r2SCAN+rVV10 gives PtReSe2Te2 in Pm a volume of 23.2 Å³/atom. PBEsol gives Hf3Sn3N8 in R-3m (using the Hf3Ge3N8 cell parameters) a mean electron effective mass of 0.22 m_e. PET-OMat-S (machine-learned potential) gives Na6ZnSn2 in C2/m a volume of 29.0 Å³/atom. Experiment gives Na6ZnSn2 (C2/m) a volume of 28.26 Å³/atom (293 K, diffraction). r2SCAN gives Ba2TiSnO6 in P4/mmm (+4.5% [110] uniaxial strain) a volume of 13.8 Å³/atom. LDA+U gives hexagonal germanium dioxide (remark: doubtful) a hole mass (harmonic mean over directions) of 4.591 m_e. LDA gives γ-indium monoselenide in R3m (+1.5% [11-20] uniaxial strain) (remark: doubtful: the gap is so narrow that the bands may be crossed or inverted) a calculated smallest direct gap of 0.089 eV. In the lab, unstrained InSe (rhombohedral, R3m) shows a smallest direct gap of 1.35 eV. HSE06@PBE predicts that ordered Mg0.5Hg0.5S in R3m (-3.6% biaxial strain in (0001), no Poisson relaxation) has a calculated smallest direct gap of 1.899 eV. PBEsol gives NiRuAl5 in R3m a formation energy of -0.23 eV/atom. r2SCAN predicts that Ni3Co3Al2 in P-6m2 (remark: doubtful: it includes the strain energy of another functional's geometry) has a formation energy of -0.28 eV/atom. r2SCAN predicts that TaWC2 in P4/mmm ((100) biaxial strain, ε = +2.4%) has a volume of 11.1 Å³/atom. PBE+D3(BJ) predicts that PtNiTe2 in R3m (+2.25% biaxial strain in (0001), no Poisson relaxation) has a mean distance to the nearest neighbour of 2.569 Å, a shortest distance from Pt to its first shell of neighbours of 2.622 Å and a longest distance from Pt to its first shell of neighbours of 2.635 Å. r2SCAN gives a two-dimensional (2D) nanosheet of MoTe2 (molybdenum ditelluride) an electron affinity of 3.72 eV. EAM (force field) gives TaW in Cmmm a bulk modulus of 248 GPa. rev-vdW-DF2 gives Sn3PtSe8 in C2/m ((001) biaxial strain, ε = +1%) a lattice constant a of 11.89 Å, a lattice constant b of 7.746 Å, a lattice constant c of 6.618 Å, a density of 6.447 g/cm³, a mean distance to the nearest neighbour of 2.622 Å and a shortest distance from Pt to its first shell of neighbours of 2.538 Å. PET-OMat-S (machine-learned potential) predicts that a two-dimensional (2D) nanosheet of TiSnS4 (in-plane strain: -1%, biaxial) has an energy relative to the unstrained cell of 1.942 meV/atom and a mean in-plane stress, positive in tension of -0.854 N/m. rSCAN predicts that ordered Ge0.75Sn0.25 in P-4m2 ((100) biaxial strain, ε = -1%) has a volume of 25.5 Å³/atom.